An O vacancy (V_{O}) in monoclinic TlSr2TaO6 (thallium strontium tantalum oxide) (space group #14) was studied in the study of a defect in HSE06 (with r2SCAN's lattice and size correction), where its depth of the defect donor level from the conduction band edge (HSE06 hybrid functional) equals 1.58 eV and its energy distance from the anion vacancy's deepest charge transition level to the closer band edge with the HSE06 hybrid functional equals 1.58 eV. monoclinic NaCuO2 (sodium copper oxide) (space group #12) was studied in r²SCAN, where its volume equals 11 Å^3/atom. When it is measured, the volume is 11.45 Å³/atom (diffraction). Within r2SCAN+rVV10, monoclinic CsLiGa2Te2Se2 (space group #12) is found to have a volume of 31 Å^3/atom. Within r²SCAN, Hf3Ta2C5 (space group Immm) is found to have a volume of 12 Å^3/atom. Within r²SCAN, orthorhombic Ba2IrAu2 intermetallic (space group #63) is found to have a heat of formation of -0.4 eV/atom. Within r²SCAN, monoclinic Cu2HgGeSe2S2 (space group #5) is found to have a density of 6.02 g/cc, an energy relative to the most stable decomposition products of 19 meV atom⁻¹ and an energy of cohesion of 3.22 eV/atom. H in an interstitial position (H_{i}) in monoclinic Bi14O16(SO2)(SO4)4 (space group #5) was studied in the study of a defect (r2SCAN+rVV10, against HSE06's band edges, with one trapped carrier's self-interaction removed), where its E_f(defect) at E_F = (E_V + E_C)/2 for the most favorable chemical potentials equals 0.15 eV. tetragonal YAl3S6 (yttrium aluminum sulfide) (space group #130) was studied in r²SCAN, where its density equals 2.63 g/cc, its energy relative to the most stable decomposition products equals 47 meV atom⁻¹ and its energy of cohesion equals 4.76 eV/atom. Within r2SCAN+rVV10, rhombohedral ScSiS3 (space group #148) is found to have a volume of 21 Å^3/atom. Within r²SCAN, the (1 0 1) monoclinic GeSi surface (space group #4) is found to have a specific surface energy of 1.4 J/m². orthorhombic MgRhP (magnesium rhodium phosphide) (space group #62) was studied in r²SCAN, where its density equals 5.94 g/cc, its energy relative to the most stable decomposition products equals 19 meV atom⁻¹, its energy of cohesion equals 4.31 eV/atom and its DOS(E_F) equals 0.38 per eV per atom. Within r2SCANh, Ca15Zn4BeO20 (space group P1) is found to have a volume of 13 Å^3/atom. cubic MgRuSb (magnesium ruthenium antimonide) (space group #216) was studied in r²SCAN, where its volume equals 20 Å^3/atom. Within r²SCAN, Cs2NaLuH6 (space group Fm-3m) is found to have a volume of 19 Å^3/atom. Within r2SCAN0, tetragonal Na2Ca3(BN2)2(CN2) (space group #134) is found to have a volume of 14 Å^3/atom. Within r²SCAN, Ti2NbWC4 (space group I-4m2) is found to have a volume of 10 Å^3/atom.